Calculated properties

Formula; Space group; Method; Remark; Result; experiment
CdAlSbTe; R3m; G0W0 with the Wannier-Mott model (from r2SCAN); with the binding by the Wannier-Mott model; "theoretical optical gap by G0W0 and the Bethe-Salpeter equation 1.92 eV; energy of the lowest direct exciton by G0W0 and the Bethe-Salpeter equation 1.92 eV"; -
Na4SiO4; P-1; G0W0 with the Bethe-Salpeter equation (from r2SCAN); -; "theoretical optical gap by G0W0 and the Bethe-Salpeter equation 5.74 eV; energy of the lowest direct exciton by G0W0 and the Bethe-Salpeter equation 5.83 eV; theoretical binding energy of the exciton that the optical gap counts 1.05 eV"; -
SrAl2O4; P21; G0W0 with the Bethe-Salpeter equation (from r2SCAN); -; "theoretical optical gap by G0W0 and the Bethe-Salpeter equation 6.57 eV; energy of the lowest direct exciton by G0W0 and the Bethe-Salpeter equation 6.65 eV; theoretical binding energy of the exciton that the optical gap counts 0.76 eV"; optical gap 6.5 eV (onset of fundamental absorption in VUV spectra)
CsAlO2; Fd-3m; G0W0 with the Bethe-Salpeter equation (from r2SCAN); -; "theoretical optical gap by G0W0 and the Bethe-Salpeter equation 6.81 eV; energy of the lowest direct exciton by G0W0 and the Bethe-Salpeter equation 6.82 eV; theoretical binding energy of the exciton that the optical gap counts 0.60 eV"; -
Y2WO6; I-42m; G0W0 with the Bethe-Salpeter equation (from r2SCAN); estimated for the indirect exciton, with the direct one at 5.14 eV; theoretical optical gap by G0W0 and the Bethe-Salpeter equation 4.93 eV; -